Calculated properties

Formula; Space group; Theory; Result; experiment
Lu₂ScAlO₆ (lutetium scandium aluminum oxide); P2₁/c, #14; HSE06; calculated lowest direct bandgap 6.63 eV; -
CsBaVO₄ (cesium barium vanadium oxide); Pnma, #62; HSE06; "calculated lowest direct bandgap 5.65 eV; calculated Eg^SOC 5.65 eV"; -
Zn₃Si₂As₆H₄; I4̄2d, #122; r2SCANh; "calculated lowest direct bandgap 2.37 eV; calculated Eg^SOC 2.31 eV; density 4.26 g/cm³; energy relative to competing phases 52 meV atom⁻¹"; -
InPaO₃ (indium protactinium oxide); Pm3̄m, #221; HSE06; "calculated lowest direct bandgap 3.21 eV; calculated Eg^SOC 3.17 eV; density 7.88 g/cm³; energy relative to competing phases 167 meV atom⁻¹"; -
high-pressure delta-V₂O₅; -; r2SCANh; "calculated lowest direct bandgap 2.65 eV; density 4.27 g/cm³; energy relative to competing phases 57 meV atom⁻¹"; "V2O5 (Pmmn): smallest direct gap 2.3 eV (powder, diffuse reflectance); V2O5 (orthorhombic, Pmmn): density 3.35 g/cm³"
delafossite GaCuO₂; -; HSE06; "calculated lowest direct bandgap 3.80 eV; calculated Eg^SOC 2.42 eV; density 6.25 g/cm³; energy relative to competing phases -20 meV atom⁻¹"; "band gap 2.55 eV (powder, optical absorption), density 6.034 g/cm³ (X-ray); GaCuO2 (Pna21): band gap 1.47 eV (powder, diffuse reflectance absorption edge)"
RbBiMo₂O₈ (rubidium bismuth molybdenum oxide); P3̄m1, #164; HSE06; "calculated lowest direct bandgap 4.70 eV; calculated Eg^SOC 4.07 eV"; -
KAsTeS; Cc, #9; HSE06; calculated lowest direct bandgap 1.13 eV; -
Tl₄Si₂Te₅Se; P1̄, #2; HSE06; calculated lowest direct bandgap 1.31 eV; -
SrZnC₂N₄; Ccce, #68; r2SCANh; "calculated lowest direct bandgap 5.01 eV; density 3.79 g/cm³"; -
Zr₅YBaCs₁₁As₁₂; P1, #1; HSE06; "calculated lowest direct bandgap 1.34 eV; calculated Eg^SOC 1.33 eV"; -
CdSnAsP; I212121; HSE06; calculated lowest direct bandgap 0.75 eV; -